Au1 In1 Sb1 (F-43m) was studied in HSE06 hybrid DFT, where its V/N equals 25.2 Å³/atom.
Within r2SCAN+rVV10, ZrS2 (P63mc) is found to have a V/N of 23.1 Å³/atom.
Within optPBE-vdW, Co2 Cu2 In3 Sb3 (P3m1) is found to have a V/N of 20.5 Å³/atom.
Within DFT (PBEsol), Au4 Co1 Ru4 (I4/mmm) (-2.4% biaxial strain parallel to (100)) is found to have a V/N of 14.5 Å³/atom.
ordered Cd0.6Hg0.4S0.6Te0.4 (I-4m2) (uniaxially strained by +2.4% along [001]) was studied in Stillinger-Weber (force field), where its V/N equals 28.3 Å³/atom.
Within PET-MAD-S 1.6 (machine-learned potential), Bi1 Cd4 Na4 P2 Sb1 (Pm) is found to have a V/N of 25.0 Å³/atom.
Within DFT (PBEsol), As2 Au1 Cu1 Sr4 (P4/mmm) is found to have a V/N of 26.2 Å³/atom.
Cu1 Pt1 Rh1 Ti1 (Pmmm) was studied in HISS, where its V/N equals 13.6 Å³/atom.
Within DFT (PBEsol), Ba2 La1 O6 Ru1 (R-3) (uniaxially strained by -1.6% along [1-100]) is found to have a V/N of 15.4 Å³/atom. Measurements on unstrained Ba2 La1 O6 Ru1 (P-1) find a volume of 15.59 Å³/atom (diffraction).
Cd3 N1 (P-6m2) was studied in DFT (PBEsol), where its V/N equals 17.5 Å³/atom.
Within HSE06 hybrid DFT, beta-quartz germanium dioxide is found to have a V/N of 16.4 Å³/atom. Experiment gives GeO2 (P42/mnm) a volume of 9.26 Å³/atom (diffraction).
double perovskite Cs2NaYBr6 (+0.8% biaxial strain parallel to (001)) was studied in rSCAN, where its V/N equals 36.7 Å³/atom. When unstrained Cs2NaYBr6 (Fm-3m) is measured, the volume is 36.12 Å³/atom (diffraction).
Within SevenNet-l3i5 (machine-learned potential), Nb1 Ni8 V1 (Pmmm) is found to have a V/N of 11.7 Å³/atom.
Within MACE-MPA-0 (machine-learned potential), Ag1 Co7 Ta4 (R-3m) (uniaxially strained by -2% along [1-100]) is found to have a V/N of 13.3 Å³/atom.
Be1 Cd4 Se5 (I-4) was studied in HSE06 hybrid DFT, where its V/N equals 26.1 Å³/atom.
Within DFT (PBEsol), C2 Ga1 Mo4 Ni1 (P-6m2) is found to have a V/N of 12.7 Å³/atom.
Within PET-OMat-S+D3(BJ) (machine-learned potential), C7H6N4S (P-1) (at 1.5 GPa) is found to have a V/N of 9.7 Å³/atom. Experimentally, C7H6N4S (P-1) at ambient pressure has a volume of 11.13 Å³/atom (100 K, diffraction).
Within DFT (PBEsol), Cd1 Pt4 U1 (F-43m) (remark: not the ground state) is found to have a V/N of 17.6 Å³/atom.
Bi1 In1 Sn1 (Fddd) was studied in DFT (PBEsol), where its V/N equals 28.7 Å³/atom.
Li3NbS2Se2 (Cmm2) was studied in PET-OMat-S (machine-learned potential), where its V/N equals 29.6 Å³/atom.
Au2 K1 P1 (I-42d) (-0.75% biaxial strain parallel to (001)) was studied in MACE-MPA-0 (machine-learned potential) (remark: doubtful), where its V/N equals 31.3 Å³/atom.
Within r2SCAN meta-GGA, Se1 Sn3 Te2 (P-3m1) (uniaxially strained by -1% along [0001]) is found to have a V/N of 30.4 Å³/atom.
Mo1 Se1 Te1 (P6_3mc) was studied in r2SCAN+D3(BJ), where its V/N equals 22.8 Å³/atom.
Within r2SCAN meta-GGA, HgZn4Te5 (R3m) (+1% uniaxial strain along [0001]) is found to have a V/N of 30.0 Å³/atom.
C1 N1 Nb1 Zr1 (Pmma) was studied in DFT (PBEsol), where its V/N equals 11.4 Å³/atom.
Within MACE-MPA-0 (machine-learned potential), Cu2 O2 S2 Sr2 Zn1 (I4/mmm) is found to have a V/N of 16.4 Å³/atom.
Within rev-vdW-DF2, B3 Ga1 N4 (Imm2) is found to have a V/N of 10.5 Å³/atom.
Ir2 O7 P2 (Fd-3m) was studied in MACE-MPA-0 (machine-learned potential), where its V/N equals 10.8 Å³/atom.
ordered Sc0.5Al1.5BN3 (P3m1) (under 10 GPa pressure) was studied in PET-OMat-S (machine-learned potential), where its V/N equals 9.3 Å³/atom.
Al4 Cu1 Ru1 (C2/m) (uniaxially strained by -3% along [100]) was studied in DFT (PBEsol), where its V/N equals 13.7 Å³/atom.
Mo1 Pd3 (R-3m) was studied in TM, where its V/N equals 14.8 Å³/atom.
Ti3MoSi4C8 (R3m) was studied in PET-OMat-S (machine-learned potential), where its V/N equals 11.8 Å³/atom.